LAK + Boltzmann transport with a constant mean free path gives LaNiSi₂ (Cmcm) (geometry optimized at the r²SCAN level, axis convention c < a < b) (remark: not checked against measurements) a three-axis average of the transverse orbital MR at a field-mean free path product of 100 T nm of 2.1 %, a three-axis average of the transverse orbital MR at a field-mean free path product of 1000 T nm of 43 %, a longitudinal orbital MR (three-axis average, field × mean free path = 100 T nm) of 0.93 % and a longitudinal orbital MR (three-axis average, field × mean free path = 1000 T nm) of 17 %.

transition-state theory on optB88-vdW//r2SCAN+rVV10 predicts that the reaction O-H* + Ru(PhEt)(Et-chd) → O-Ru(PhEt)(Et-chd·H)* (Ru(PhEt)(Et-chd) = (1-ethyl-1,4-cyclohexadiene)(ethylbenzene)ruthenium) at a full inhibitor layer of bis(dimethylamino)dimethylsilane (bound by SiMe2(NMe2)2 + H* → SiC4H12N* + C2H7N; 2.1 per nm²), less one molecule per cell, on amorphous SiO2 with 4.1 OH per nm² (1.45 nm² cell, gas at 10 Pa) (remark: not checked against measurements; a spectator ligand has slipped on or left its metal; one patch of a glass that a learned potential made; the product can fall back, so it assumes a further step that takes 1 s; the reference layer relaxed to a lower form; the slab has a lower form; with estimated vibrations) has a log10 of the site-normalised net rate (s⁻¹) at 150 °C, parallel reactions not considered of -12.9, a log10 of the site-normalised net rate (s⁻¹) at 250 °C, parallel reactions not considered of -13.0 and a log10 of the site-normalised net rate (s⁻¹) at 350 °C, parallel reactions not considered of -13.6.

ωB97M-V//ωB97X-D3(BJ) predicts that the gas-phase dissociative ionization e⁻ + nBuSH → CH3CH2CH2CHSH + H⁺ + 2 e⁻ (parent molecule: 1-butanethiol) (remark: not checked against measurements) has a minimum energy thermochemically required for the reaction at 0 K of 17.41 eV.

In the lab, Al3Lu (Pm-3m) shows a = 4.187 Å (powder). RPBE predicts that L12 Al₃Lu has a lattice parameter a of 4.2226 angstrom.